1. HfPtSSe3 [Pm]: rVV10 atomic volume 23.1 Å^3/atom
2. Ba4Ge3O10 [I4/mmm]: PET-MAD-S 1.6+D3(BJ) (machine-learned potential) (remark: without LO-TO splitting) highest-frequency Γ mode without LO–TO splitting 617 cm^-1
3. strontium nickel zinc germanide (SrNiZnGe2) [I4mm]: BEEF-vdW E_f -0.37 eV per atom
4. ZnSiS3 [R-3]: HSE06+D3 atomic volume 17.8 Å^3/atom
5. alpha-ThSi2-type lanthanum digermanide: DFT (PBEsol) lowest zone-center optical phonon frequency (negative if imaginary) 56.15 cm^-1
6. tantalum ruthenium silicide (TaRu5Si4) [P4/mmm]: BEEF-vdW E_f -0.59 eV per atom
7. TeI3 [Cm], lattice parameters set to TeBr3 values: rVV10 lowest zone-center optical phonon frequency (negative if imaginary) 35.91 cm^-1
8. Ca-Ir-Al compound CaIrAl3 [I4mm]: PET-OMat-S (machine-learned potential) incompressibility 78 GPa
9. Ca-Mg-Au-In compound CaMgAu2In2 [P-3m1], lattice parameters set to SrMgAu2In2 values: DFT (r2SCAN) lowest zone-center optical phonon frequency (negative if imaginary) 11.16 cm^-1
10. Zr-Nb-V compound ZrNbV4 [F-43m]: HSE12s atomic volume 15.4 Å^3/atom
11. NaAlPoTe [Ima2]: PET-MAD-S 1.6 (machine-learned potential) speed of sound (shear waves, polycrystal) 1.305 km s⁻¹, Debye temperature ΘD from the average sound velocity 139.2 K
12. Ba2AuN [R3m]: hybrid DFT (HSE06) (remark: doubtful: two programs disagree under PBEsol) volumetric mass density 7.091 g/cm^3
13. tantalum monoboride (TaB) [Cmcm]: DFT (PBEsol) lattice constant a 3.265 angstrom, b-axis lattice constant 8.649 angstrom, cell length c 3.145 angstrom, volumetric mass density 14.34 g/cm^3, avg. NN distance rNN 2.134 angstrom [lab value: a = 3.275, b = 8.66, c = 3.153 Å (on the paper's own axes), density 14.2 g/cm³ (orthorhombic, 298 K)]
14. ordered Hf0.25Zr0.75Br2 [R3m], lattice parameters set to HfZr3Cl8 values: rVV10 (remark: without LO-TO splitting) highest-frequency Γ mode without LO–TO splitting 281 cm^-1
15. NaIH6 [R-3m]: DFT (r2SCAN) (remark: doubtful) CBM effective mass 0.33 mₑ
16. Rh2B3 [P63/mmc]: LDA (VWN) electronic DOS in a window of about ±0.2 eV centered on the Fermi energy 0.434 states/eV per atom
17. Sr5LaMg2Ag4 [I4/mmm]: DFT (PBEsol) electronic DOS in a window of about ±0.4 eV centered on the Fermi energy 0.783 states/eV per atom, arithmetic mean of the Voigt and Reuss shear moduli 14.86 GPa, aggregate Young's modulus Y (VRH) 38.26 GPa, stiffness matrix element C11 53.84 GPa, stiffness matrix element C12 17.00 GPa, stiffness matrix element C13 23.92 GPa
18. GaSeI [P21/m]: r2SCAN+D3(BJ) E_f -0.74 eV per atom
19. ordered Ga0.75Al0.25As0.25Sb0.5P0.25 [Pm]: PET-MAD-S 1.6 (machine-learned potential) polycrystalline longitudinal sound velocity 4.736 km s⁻¹, speed of sound (shear waves, polycrystal) 2.759 km s⁻¹, Debye temperature ΘD from the average sound velocity 311.6 K
20. InGa2TeSSe [Cm]: rev-vdW-DF2 (remark: doubtful: it includes the strain energy of another functional's geometry) E_f -0.47 eV per atom
21. barium nickelate (BaNiO3) [P63mc], +3% axial strain along [11-20] at fixed cross-section: HISS calculated minimum direct energy gap 3.801 eV
22. cobalt platinum nitride (Co3PtN) [Pm-3m]: DFT (PBEsol) incompressibility 266 GPa
23. V2Ag3 [I4/mmm]: MACE-MPA-0 (machine-learned potential) (remark: without LO-TO splitting) highest-frequency Γ mode without LO–TO splitting 191 cm^-1
24. rubidium palladium fluoride (Rb2PdF5) [P4/mmm], (100)-plane biaxial strain: -2.4%: DFT (PBEsol) elastic strain energy 6.039 meV per atom, mean in-plane stress σ∥ (positive = tensile) -2.212 GPa